{"formula": "Au₂PbP₂", "sg": "No. 63", "xc": "PET-OMat-S (machine-learned potential)", "volume [Å³ per atom]": 21.7, "expt.": "volume 20.64 Å³/atom (diffraction)"}